{"formula": "IrO2", "sg": "Pa-3", "xc": "DFT (PBEsol)", "formation energy from the elements [eV atom⁻¹]": -0.81, "expt.": "IrO2 (P42/mnm): formation enthalpy -243 kJ/mol (298 K, Barin thermochemical tables)"}
{"formula": "Zr2VN3(10-10) surface", "sg": "P-3m1, #164", "case": "8.1 Å film", "xc": "DFT-LDA", "remark": "doubtful", "density of states N(E) averaged over approximately E_F ± 0.2 eV [states/eV per atom]": 0.516}
{"formula": "antifluorite Mg2Sn", "sg": "Fm-3m", "case": "(111) surface, 3.9 Å film", "xc": "DFT (PBEsol)", "surface energy γ [J m⁻²]": 0.57}
{"formula": "InGa3O6", "sg": "Cm", "case": "P substituting for O (site 6 of 6), 1 in 18", "xc": "r2SCAN meta-GGA", "net spin magnetization integrated over the cell [Bohr magnetons]": 1, "maximum local spin moment [Bohr magnetons]": 0.360}
{"formula": "TiSi2O6", "sg": "C2", "case": "neutral Si-on-Ti antisite, 36-atom cell, from the pure elements", "xc": "DFT (PBE)", "formation enthalpy [eV]": 0.93}
{"formula": "GeSb2Te4", "sg": "R3m, #160", "case": "atomically thin sheet, 2 layers", "xc": "r2SCAN+rVV10", "remark": "doubtful", "electron affinity (EA) [eV]": 4.18}
{"formula": "SnSSe", "sg": "P2/m, #10", "case": "atomically thin sheet, 2 layers", "xc": "PBE+D3(BJ)", "cleavage energy E_cl [J m⁻²]": 0.35}
{"formula": "Fe2CoNi", "sg": "P4/mmm, #123", "xc": "DFT (PBE)", "elastic constant C44 [GPa]": 106.6, "maximum local spin moment [Bohr magnetons]": 2.761}
{"formula": "B2 NiAl(110) surface", "case": "6.1 Å film", "xc": "DFT (PBEsol)", "density of states N(E) averaged over approximately E_F ± 0.2 eV [states/eV per atom]": 0.532}
{"formula": "CrNbO4", "sg": "I-4m2, #119", "case": "N at the O position (next to 1 Cr and 2 Nb), 25% N", "xc": "DFT-LDA", "density of states N(E) averaged over approximately E_F ± 0.4 eV [states/eV per atom]": 0.456, "spin polarization near E_F [%]": 93.96, "net spin magnetization integrated over the cell [Bohr magnetons]": 1.987, "maximum local spin moment [Bohr magnetons]": 1.531}
{"formula": "La3Pt3In2Ga", "sg": "Amm2, #38", "xc": "DFT (PBEsol)", "V/N [A^3/atom]": 22.5}
{"formula": "InBPAs(11-20) surface", "sg": "P3m1, #156", "case": "5.6 Å film", "xc": "DFT (PBEsol)", "avg. NN distance r_NN [Å]": 2.103, "film thickness t from the outermost nuclear positions [Å]": 4.294, "separation of the closest pair of atoms [Å]": 1.882}
{"formula": "cubic BSb(110) surface", "case": "3.7 Å film", "xc": "r2SCAN+rVV10", "IP [eV]": 5.07}
{"formula": "fluorite-type PtAl2", "sg": "Fm-3m", "xc": "PET-OMAD-S (machine-learned potential)", "V/N [A^3/atom]": 17.1, "expt.": "volume 17.20 Å³/atom (diffraction)"}
{"formula": "LaRhSi3(100) surface", "sg": "I4mm, #107", "case": "4.2 Å film", "xc": "optB88-vdW", "remark": "doubtful", "density of states N(E) averaged over approximately E_F ± 0.2 eV [states/eV per atom]": 0.712}
{"formula": "B20 CoSi", "sg": "P213", "case": "Al substituting for Si, 1 in 16", "xc": "DFT (PBE)", "a-axis length [Å]": 4.451, "mean dopant-site bond length (CN = 13) [Å]": 2.575, "ΔV_atom/V_atom [%]": 0.648}
{"formula": "In2AlP2As", "sg": "P3m1, #156", "case": "neutral As monovacancy, 24-atom cell", "xc": "DFT (PBE)", "remark": "doubtful: the moment doesn't fit the electron count, so bands are partly filled on this k-mesh", "net spin magnetization integrated over the cell [Bohr magnetons]": 0.760, "maximum local spin moment [Bohr magnetons]": 0.079}
{"formula": "V2CSi", "sg": "R-3m", "case": "(11-20) surface, 7.2 Å film", "xc": "DFT (PBE)", "remark": "doubtful: it includes the strain energy of another functional's geometry", "surface energy γ [J m⁻²]": 2.36}
{"formula": "epsilon-FeSi", "sg": "P213, #198", "case": "neutral Si monovacancy, 32-atom cell", "xc": "r2SCAN meta-GGA", "remark": "doubtful: the moment doesn't fit the electron count, so bands are partly filled on this k-mesh", "computed energy gap between occupied and unoccupied states [eV]": 0.000}
{"formula": "rutile (TiO2)", "case": "(110) surface plane, 12.9 Å film", "xc": "DFT-LDA", "electron affinity (EA) [eV]": 5.69, "expt.": "TiO2 (rutile, P42/mnm): electron affinity 3.9 eV (approximate)"}
{"formula": "cubic SrF2(110) surface", "case": "16.3 Å film", "xc": "HSE06@PBE", "IP [eV]": 8.25, "expt.": "SrF2 (Fm-3m): ionisation energy 10.96 eV (printed as work function, Fermi energy plus half the gap)"}
{"formula": "VB(110) surface", "sg": "Fm-3m, #225", "case": "9.1 Å film", "xc": "DFT (PBE)", "density of states N(E) averaged over approximately E_F ± 0.2 eV [states/eV per atom]": 0.909}
{"formula": "CoNiB2", "sg": "C2/m", "case": "(100) surface, 3.6 Å film", "xc": "DFT (PBEsol)", "surface energy γ [J m⁻²]": 2.52}
{"formula": "PbSiCS", "sg": "R3m, #160", "case": "atomically thin sheet, 2 layers", "xc": "PBE+D3(BJ)", "remark": "doubtful", "electron affinity (EA) [eV]": 3.91}
{"formula": "rock-salt VC", "sg": "Fm-3m", "case": "(001) surface, 4.1 Å film", "xc": "DFT (PBEsol)", "WF [eV]": 4.03, "expt.": "VC (Fm-3m): work function 3.8 eV"}
{"formula": "HfZrI8", "sg": "P2, #3", "xc": "PW91", "remark": "doubtful: it includes the strain energy of another functional's geometry", "mixing enthalpy with respect to P2/c HfI4 and P2/c ZrI4 [meV/atom]": -0.145}
{"formula": "t-HfO2", "case": "La at the Hf position, 1 in 8", "xc": "DFT (PBE)", "net spin magnetization integrated over the cell [Bohr magnetons]": 1, "maximum local spin moment [Bohr magnetons]": 0.092}
{"formula": "Hf5CP4", "sg": "I4/m", "xc": "DFT (PBEsol)", "remark": "doubtful: it includes the strain energy of another functional's geometry", "formation energy from the elements [eV atom⁻¹]": -1.19}
{"formula": "Cd2AsPO6", "case": "atomically thin sheet", "xc": "rSCAN", "remark": "doubtful", "electron affinity (EA) [eV]": 5.92}
{"formula": "SrSnO2(010) surface", "sg": "P21/m, #11", "case": "4.4 Å film", "xc": "HSE06@PBE", "IP [eV]": 5.12}
{"formula": "Al2GaF9", "sg": "P-3m1", "xc": "DFT (PBEsol)", "remark": "doubtful: the cell and its end members may not have kept one structure", "mixing enthalpy with respect to Pm-3m AlF3 and Pm-3m GaF3 [meV/atom]": 4.555}
{"formula": "MoWSe4", "sg": "P-3m1, #164", "case": "neutral Se-on-W antisite, 36-atom cell, from the pure elements", "xc": "vdW-DF", "remark": "doubtful: it includes the strain energy of another functional's geometry", "formation enthalpy [eV]": 5.52}